Computed values

Measurements on Pd (Fm-3m) find a volume of 14.75 Å³/atom (diffraction). We ran r²SCAN on hcp Pd and found that its mean atomic volume is 15 Å^3/atom.
When cristobalite-type BPO₄ (I-4) (+1% uniaxial strain along [100]) is calculated with HSE06@PBE, the computed smallest direct gap is 9.714 eV.
When ordered Sn₀.₂Si₀.₈C (P3m1) (+1.5% biaxial strain in the (0001) plane) is calculated with GFN1-xTB (tight binding), the effective mass of electrons is 0.59 mₑ.
We ran WC on Ni₂SO (P4/mmm) (remark: doubtful) and found that its D(E) averaged from about 0.2 eV below to about 0.2 eV above E_F is 0.806 states/eV per atom and its average v_F is 4.711 10⁵ m/s.
We ran GFN1-xTB (tight binding) on Ga6AlAs6Sb (Cm) and found that its mean atomic volume is 24 Å^3/atom.
We ran GGA-PBE on PbSi₅Ge₆ (P3m1) and found that its density ρ is 4.601 g/cc, its mean NN distance is 2.448 Å, its a is 4.029 Å, its c-axis lattice parameter is 20.11 Å and its mean Pb-site bond distance (CN = 4) is 2.696 Å.
When CuGaAsBr (I2₁2₁2₁) (-2.25% uniaxial strain along [100]) is calculated with GGA-PBE, the a is 5.715 Å, the cell length b is 6.024 Å, the c-axis lattice parameter is 11.50 Å, the density ρ is 4.832 g/cc, the mean NN distance is 2.442 Å and the shortest Cu–X distance (X in the first shell) is 2.351 Å.
We ran PBE+D3(BJ) on HfPd₂Te₄Se₂ (P3m1) (+0.8% biaxial strain in the (0001) plane) and found that its mean atomic volume is 24 Å^3/atom.